At the DFT (PBE) level, the (100) surface plane of GeSiO₄ [P4̄2₁m, No. 113] (film 4.4 angstroms in thickness) shows a surface energy γ of 0.2 J m⁻².
According to DFT (r2SCAN), a neutral silver-site vacancy (V_Ag) in chalcopyrite AgGaS₂ [I4̄2d, No. 122] (cell size N_atoms = 32) has a mean radial displacement of the defect's first coordination shell (positive outward) of -0.128 Å and a maximum atomic displacement in the host lattice of 0.140 Å.
According to PET-OMat-S+D3(BJ) (machine-learned potential), wurtzite ZnTe [P63mc] has a heat of formation of -0.4 eV atom⁻¹. When ZnTe (zincblende, F-43m) is measured, the formation enthalpy is -119.2 kJ/mol (298 K).
At the DFT-LDA level, a chromium-on-molybdenum substitution (Cr_Mo) (site 3 of 3) in Mo₃VS₇Se [P3m1, No. 156] (Cr doping level: 11.1%) shows a D(E) averaged from about 0.4 eV below to about 0.4 eV above EF of 0.201 states/eV per atom, a spin polarisation in the vicinity of the Fermi level of -9.57 %, a total spin magnetic moment of the cell of 1.767 μB and a maximum local spin moment of 0.674 μB.
According to DFT (PBE), the (110) surface of InBi [F-43m] (14.5 Å film) has a WF of 4.1 eV.
According to DFT-LDA, a cadmium-on-indium substitution (Cd_In) (next to 1 As and 3 P) in In₂AsP [P3m1, No. 156] (substituted fraction x = 1/18) (remark: doubtful: it includes the strain energy of another functional's geometry) has a substitutional energy of 0.8 eV.
According to SevenNet-l3i5 (machine-learned potential), a freestanding sheet of tantalum tungsten sulfide (TaW₃S₈) has a heat of formation of -0.9 eV atom⁻¹.
According to DFT-LDA, the (101) surface plane of rubidium indium telluride (RbInTe₂) [I4/mcm, No. 140] (film 11.3 angstroms in thickness) has a CBM depth below vacuum of 3.6 eV.
According to DFT (PBEsol), the (010) surface plane of SnGe₄Te₅ [Cm, No. 8] (film 8.4 angstroms in thickness) (remark: doubtful) has a calculated lowest direct bandgap of 0.534 eV.
According to r²SCAN+D3(BJ), a sheet of In2TeSe [C2/m] (1 layer) has a mean distance to the closest neighbouring atom of 2.732 Å, a vertical distance between the top and bottom atoms of 3.830 Å, an a-axis lattice constant of 4.186 Å and a b of 22.35 Å.
According to DFT (PBEsol), a film with its surfaces parallel to the (110) planes of intermetallic NiZn (slab thickness of about 8 Å) has a D(E) averaged from about 0.2 eV below to about 0.2 eV above EF of 0.488 states/eV per atom.
According to SCAN, intermetallic IrCuAl₄ [I422, No. 97] has a D(E) averaged from about 0.4 eV below to about 0.4 eV above EF of 0.384 states/eV per atom.
According to rev-vdW-DF2, an arsenic-on-selenium substitution (As_Se) (next to 6 Bi) in GeBi₂Se₂Te₂ [R3m, No. 160] (substituted fraction x = 1/8) has an a-axis lattice constant of 4.215 Å, a c-axis lattice parameter of 40.20 Å, an average distance from the dopant site to its 6 nearest neighbors of 3.026 Å and an atomic volume change ΔΩ/Ω0 of -1.300 %.
According to r²SCAN+rVV10, a freestanding sheet of BAs [P6₃/mmc, No. 194] (thickness of 3 layers) has a CBM depth below vacuum of 4.8 eV.
At the HSE06@PBE level, Ge₂N₂O [Cmc2₁, No. 36] shows a calculated bandgap energy of 4.1 eV.
At the PW91 level, the (110) surface plane of α-WSi₂ (film 13.7 angstroms in thickness) shows a D(E) averaged from about 0.2 eV below to about 0.2 eV above EF of 0.468 states/eV per atom.
According to PBEsol0, Bi substituting for Sn in SnC [I-4m2] (under -1.5% of biaxial strain in the (001) plane, 1 in 16) (remark: doubtful) has a total spin magnetic moment of the cell of 0.000 μB and a maximum local spin moment of 0.000 μB.
According to DFT (r2SCAN), the (110) surface of chalcopyrite MgSiAs2 [I-42d] (4.2 Å film) has an IP of 5.6 eV.
At the PBE+D3(BJ) level, Se₃S₅ [Cm, No. 8] shows an avg. NN distance (Se) of 2.240 Å and an avg. NN distance (S) of 2.174 Å.
According to r²SCAN+rVV10, the (10-10) surface of NiAl [R-3m] (5.5 Å film) has a WF of 4.5 eV. Experiment gives NiAl (Pm-3m) a work function of 4.8 eV (single crystal, (110) face).
At the RPBE level, MgS [P63mc] shows a calculated bandgap energy of 3.7 eV.
According to PBE+D3(BJ), a freestanding sheet of copper tungsten sulfide (Cu₂WS₄) [P4̄2m, No. 111] (1 layer thick) has a cleavage energy of 0.4 J m⁻².
At the optB88-vdW level, a neutral sulfur-site vacancy (V_S) (site 2 of 3) in Mo₂S₃Se [P3m1, No. 156] (24-atom supercell, referenced to the pure elements) (remark: doubtful: it includes the strain energy of another functional's geometry) shows an E_form of 3.1 eV.
At the DFT (r2SCAN) level, a film with its surfaces parallel to the (001) planes of intermetallic Al₂Cu (approx. thickness: 13 Å, orientation: {111} (parent cubic basis), substitution: Ni for outermost Cu) shows a WF of 4.5 eV.